Calculated properties

- Zr2TiWSi8 (C222): PET-MAD-S 1.6 (machine-learned potential) volume 15.0 Å3/atom
- B1 InN: PBE volume 13.3 Å3/atom [measured: InN (P63mc): volume 15.39 Å³/atom (diffraction)]
- NbMo3Se8 (Pmm2): rVV10 volume 21.7 Å3/atom
- alpha-quartz GeO2 (P3221): MACE-MPA-0 (machine-learned potential) volume 14.4 Å3/atom [measured: volume 13.53 Å³/atom (diffraction)]